First-principles data

Task: estimate the AM05+U result for Ga3Er (space group Pm-3m, #221).
Answer: density of states within about 0.2 eV of the Fermi energy 0.480 states/eV per atom, mean magnitude of the group velocity on the Fermi surface 6.457 10⁵ m/s, spin polarization near the Fermi level -21.51 % and maximum local spin moment 2.977 μ_B

Q: What does BLYP give for WC-type niobium nitride?
A: The density of states within about 0.2 eV of the Fermi energy is 0.119 states/eV per atom and the relative energy (rocksalt phase = 0) is -209.0 meV atom⁻¹.

Q: What does DFT-LDA give for PdCo2Fe (space group P4/mmm, #123)?
A: The density of states within about 0.2 eV of the Fermi energy is 0.936 states/eV per atom, the mean magnitude of the group velocity on the Fermi surface is 3.367 10⁵ m/s, the spin polarization near the Fermi level is -64.24 % and the maximum local spin moment is 2.742 μ_B.

Task: estimate the r2SCAN meta-GGA result for Ta4NbC5 (space group P-6m2) (on the lattice of Ta4NbN5).
Answer: density of states within about 0.2 eV of the Fermi energy 0.687 states/eV per atom, polycrystalline shear modulus in the Voigt-Reuss-Hill approximation 157.9 GPa, VRH Young's modulus 416.3 GPa, C11 638.8 GPa, C12 265.7 GPa and C13 194.8 GPa

Task: estimate the DFT-LDA result for Y2Ni3PCl (space group R3m).
Answer: density of states within about 0.2 eV of the Fermi energy 0.510 states/eV per atom

Task: estimate the optB86b-vdW result for fcc actinium.
Answer: density of states within about 0.2 eV of the Fermi energy 1.944 states/eV per atom, polycrystalline shear modulus in the Voigt-Reuss-Hill approximation 14.88 GPa, VRH Young's modulus 37.44 GPa, C11 38.54 GPa, C12 19.48 GPa and C44 20.06 GPa

Task: estimate the DFT (PBEsol) result for cubic perovskite NbCaO3 (on the lattice of SrNbO3).
Answer: density of states within about 0.2 eV of the Fermi energy 0.249 states/eV per atom

Task: estimate the DFT (PBE) result for tungsten carbide (WC) (space group P-6m2, #187) (on the lattice of NbC).
Answer: density of states within about 0.2 eV of the Fermi energy 0.173 states/eV per atom and mean magnitude of the group velocity on the Fermi surface 4.579 10⁵ m/s

Task: estimate the WC result for B2 AlIr (remark: doubtful).
Answer: density of states within about 0.2 eV of the Fermi energy 0.239 states/eV per atom and mean magnitude of the group velocity on the Fermi surface 3.899 10⁵ m/s

Q: What does AM05 give for FePtNi2 (space group Pmmm)?
A: The density of states within about 0.2 eV of the Fermi energy is 1.053 states/eV per atom, the mean magnitude of the group velocity on the Fermi surface is 2.705 10⁵ m/s, the spin polarization near the Fermi level is -52.60 % and the maximum local spin moment is 2.807 μ_B.

Q: What does DFT (PBEsol) give for AlCr3B4 (space group Pmmm, #47)?
A: The density of states within about 0.2 eV of the Fermi energy is 0.479 states/eV per atom.

Q: What does DFT-LDA give for simple cubic Bi (space group Pm-3m)?
A: The density of states within about 0.2 eV of the Fermi energy is 0.552 states/eV per atom, the mean magnitude of the group velocity on the Fermi surface is 16.90 10⁵ m/s, the polycrystalline shear modulus in the Voigt-Reuss-Hill approximation is 20.24 GPa, the VRH Young's modulus is 54.07 GPa, the C11 is 142.7 GPa and the C12 is 11.16 GPa.
In the lab, Bi (R-3m) shows a Young's modulus of 31.38 GPa. In the lab, Bi (rhombohedral, R-3m) shows a shear modulus of 12.4 GPa.

Q: What does TPSS give for rock-salt HfN (space group Fm-3m)?
A: The density of states within about 0.2 eV of the Fermi energy is 0.306 states/eV per atom, the mean magnitude of the group velocity on the Fermi surface is 10.84 10⁵ m/s, the polycrystalline shear modulus in the Voigt-Reuss-Hill approximation is 162.8 GPa, the VRH Young's modulus is 409.2 GPa, the C11 is 625.2 GPa and the C12 is 107.7 GPa.
In experiments on it, the shear modulus is 202 GPa (cubic), the Young's modulus is 420 GPa (ceramic, 298 K, 5% porosity), the C11 is 679 GPa (295 K, neutron scattering) and the C12 is 119 GPa (295 K, neutron scattering).

Q: What does DFT-LDA give for NiIr5Ti4 (space group P4/mmm, #123) (remark: doubtful)?
A: The density of states within about 0.2 eV of the Fermi energy is 0.859 states/eV per atom and the maximum local spin moment is 0.002 μ_B.

Q: What does WC give for Ga2Zn2Ba (space group P4/nmm, #129)?
A: The density of states within about 0.2 eV of the Fermi energy is 0.481 states/eV per atom.

Q: What does WC give for Mn2NiHgAl4 (space group Pmmm)?
A: The density of states within about 0.2 eV of the Fermi energy is 0.490 states/eV per atom, the spin polarization near the Fermi level is -5.53 % and the maximum local spin moment is 2.454 μ_B.

Task: estimate the revTPSS result for TaNbS3Se (space group P3m1).
Answer: density of states within about 0.2 eV of the Fermi energy 0.817 states/eV per atom

Q: What does r²SCAN+rVV10 give for ReTaS3Se (space group P3m1, #156)?
A: The density of states within about 0.2 eV of the Fermi energy is 0.676 states/eV per atom.

Task: estimate the DFT (PBE) result for TiSnVSe6 (space group P3m1, #156).
Answer: density of states within about 0.2 eV of the Fermi energy 0.384 states/eV per atom, spin polarization near the Fermi level 48.41 % and maximum local spin moment 1.733 μ_B

Task: estimate the DFT-LDA result for titanium aluminide (TiAl) (space group P-6m2, #187).
Answer: density of states within about 0.2 eV of the Fermi energy 1.173 states/eV per atom, mean magnitude of the group velocity on the Fermi surface 3.064 10⁵ m/s and maximum local spin moment 0.000 μ_B

Task: estimate the DFT (PBEsol) result for Y2MnFeO6 (space group P-6m2) (remark: not the ground state).
Answer: density of states within about 0.2 eV of the Fermi energy 0.294 states/eV per atom, spin polarization near the Fermi level 34.93 % and maximum local spin moment 3.171 μ_B

Task: estimate the r2SCAN meta-GGA result for GeSi3C3Sn (space group P3m1, #156) (+2.4% biaxial strain in the (11-20) plane).
Answer: density of states within about 0.2 eV of the Fermi energy 0.140 states/eV per atom

Task: estimate the LDA (VWN) result for Ti2ZrN3 (space group I4/mmm, #139) (+2% biaxial strain in the (001) plane, other dimensions held).
Answer: density of states within about 0.2 eV of the Fermi energy 0.402 states/eV per atom

Q: What does DFT (PBEsol) give for Ag2Au3 (space group P-3m1, #164)?
A: The density of states within about 0.2 eV of the Fermi energy is 0.283 states/eV per atom.